Nb1 S3 Te3 Ti2 (No. 156) by rev-vdW-DF2 => volume 22.3 Å³ per atom
P2 Si1 Zn1 (No. 33), [100] axis strained uniaxially by -1.5% by MACE-MPA-0 (machine-learned potential) => volume 19.5 Å³ per atom
B4 Cd1 Mg1 (No. 47) by PET-MAD-S 1.6 (machine-learned potential) => volume 10.3 Å³ per atom
B8 BeSe, 2 GPa by DFT-LDA => volume 13.9 Å³ per atom
S2 Se2 Sn1 W1 (No. 164) by r²SCAN+rVV10 => volume 21.9 Å³ per atom
As2 In4 N1 Sb1 (No. 160), [0001] axis strained uniaxially by -2% by DFT (PBEsol) => volume 26.0 Å³ per atom
CdHg4SeTe4 (Imm2), -1% biaxial strain in the (001) plane by DFT (PBEsol) => volume 33.0 Å³ per atom
C30H10F6N2O4S2 (No. 14) by HSE06+D3(BJ) => volume 11.2 Å³ per atom [measured: volume 11.15 Å³/atom (296 K, diffraction)]
As2 Mn1 Sr1 (No. 139), 1.5 GPa by PET-OMat-S (machine-learned potential) => volume 21.0 Å³ per atom
β-PbO (Pbcm), -1.6% uniaxial strain along [001] by HSE06+D3 => volume 20.0 Å³ per atom [measured: unstrained PbO (Pbcm): volume 19.30 Å³/atom (diffraction)]
cubic antiperovskite Ca3GeO by DFT (PBEsol) => volume 20.5 Å³ per atom [measured: volume 21.14 Å³/atom (diffraction)]
Se5 Tl2 (No. 12) by PET-MAD-S 1.6 (machine-learned potential) => volume 28.4 Å³ per atom
Cd2SeTe (P-4m2) by Stillinger-Weber (force field) => volume 30.7 Å³ per atom
NbNi2Si2 (I4/mmm) by DFT (PBEsol) => volume 12.7 Å³ per atom
C10H20N6NiO8S2 (No. 2), 2 GPa by MACE-MPA-0+D3(BJ) (machine-learned potential) => volume 9.1 Å³ per atom [measured: C10H20N6NiO8S2 (P-1) at ambient pressure: volume 9.36 Å³/atom (293 K, diffraction)]
Cr3NbHf2N6 (P3m1), at 10 GPa by DFT (PBEsol) => volume 9.5 Å³ per atom